MgMnS2 (R-3m, No. 166) was studied in r²SCAN, where its ΔHf equals -1.4 eV atom⁻¹.

Within r²SCAN, RbLiBe2H6 (C2, No. 5) is found to have a ΔHf of -0.3 eV atom⁻¹.

Within GGA-PBE, RbNaFe2O4 (Pc, No. 7) is found to have a ΔHf of -1.5 eV atom⁻¹.

Within r²SCAN+rVV10, Ca2MgS3 (P-3m1, No. 164) is found to have a ΔHf of -2.2 eV atom⁻¹.

Within GGA-PBE, lanarkite-type Pb2MoO5 is found to have a ΔHf of -1.7 eV atom⁻¹. As measured, it has a formation enthalpy of -1274 kJ/mol (298.15 K, solution calorimetry).

LiMnTiBr6 (P-1, No. 2) was studied in r²SCAN+U+rVV10, where its ΔHf equals -1.4 eV atom⁻¹.

Within r²SCAN+D3, MgBr2·9H2O (C2/c) is found to have a ΔHf of -1.2 eV atom⁻¹.

ZrBH (R-3m, No. 166) was studied in GGA-PBE, where its ΔHf equals -0.8 eV atom⁻¹.

Within r²SCAN+U, Mn2Fe3Ti3O12 (P1, No. 1) is found to have a ΔHf of -2.5 eV atom⁻¹.

KLi2AuO2 (Pnnm) was studied in r²SCAN, where its ΔHf equals -1.4 eV atom⁻¹.

HfS2 (P63mc, No. 186) was studied in r²SCAN+rVV10, where its ΔHf equals -1.8 eV atom⁻¹.

half-Heusler LuNiBi was studied in HSE, where its ΔHf equals -0.8 eV atom⁻¹.

Tl3NbO4 (Imm2) was studied in HSE, where its ΔHf equals -1.6 eV atom⁻¹.

Within GGA-PBE, SrRh2P2 (I4/mmm) is found to have a ΔHf of -1.0 eV atom⁻¹.

Within r²SCAN, CaYCu4 (Imm2, No. 44) is found to have a ΔHf of -0.2 eV atom⁻¹.

Within r²SCAN, ScPtCu (Pnma) is found to have a ΔHf of -0.8 eV atom⁻¹.